{"compound": "As2GaY6", "system": "(10-10)-oriented film, slab thickness of about 14 Å, indexed in the ordered cell, Y atoms nearest the surface replaced with Sc", "method": "r²SCAN", "work function [eV]": 2.96}
{"compound": "HfSe3", "space_group": "P21/m, #11", "method": "r2SCAN+rVV10", "unit-cell edge length a [Å]": 5.404, "lattice parameter b [Å]": 3.726, "unit-cell parameter c [Å]": 9.463, "β angle of the conventional unit cell [deg]": 97.62, "experiment": "a = 5.379 Å (295 K, powder X-ray diffraction, on the paper's own axes)"}
{"compound": "AsIrZr", "space_group": "P-62m, #189", "method": "PET-MAD-S 1.6 (machine-learned potential)", "elastic tensor component C44 [GPa]": 64.67, "Poisson's ratio from the Hill-averaged bulk and shear moduli": 0.338, "polycrystalline longitudinal sound velocity [km/s]": 4.589, "polycrystalline shear wave velocity [km/s]": 2.272, "elastic Debye temperature θ_D [K]": 297.6}
{"compound": "Ge2LaPd", "space_group": "Cmcm, #63", "system": "(001)-oriented surface, 4.4 Å slab", "method": "HISS", "theoretical bandgap energy [eV]": 0.00}
{"compound": "Nb3WCN3", "space_group": "P3m1", "system": "O substituting for N (site 1 of 3), 1 in 12", "method": "SOGGA", "N(E) within ~0.4 eV of E_F [states/eV per atom]": 0.119}
{"compound": "Al3CuRu", "space_group": "I4mm, #107", "system": "(110)-oriented surface, 4.4 Å slab", "method": "r²SCAN", "surface energy σ [J/m^2]": 1.46}
{"compound": "CsPdRbSe2", "space_group": "Imm2, #44", "system": "(010)-oriented surface, 7.6 Å slab", "method": "TM", "remark": "doubtful: it includes the strain energy of another functional's geometry", "surface energy σ [J/m^2]": 0.41}
{"compound": "O7Sr2Ta2", "space_group": "Cmcm, #63", "system": "H replacing O (site 4 of 5), substitution level 1/28", "method": "GGA-PBEsol", "theoretical width of the largest electronic gap close to E_F [eV]": 2.939, "theoretical gap between the highest occupied and lowest unoccupied levels [eV]": 0.000, "experiment": "undoped O7Sr2Ta2 (Cmcm): band gap 4.6 eV"}